Benchmark for SrCuP (P63/mmc)

Lattice constant a. Calculations give 4.025 Å with LDA, 4.059 Å with PBEsol, 4.104 Å with r2SCAN and 4.133 Å with PBE. Measurements give 4.146 Å (X-ray diffraction).

Lattice constant c. Calculations give 8.357 Å with LDA, 8.557 Å with PBE, 8.517 Å with r2SCAN and 8.433 Å with PBEsol. In the lab it is 8.376 Å (X-ray diffraction).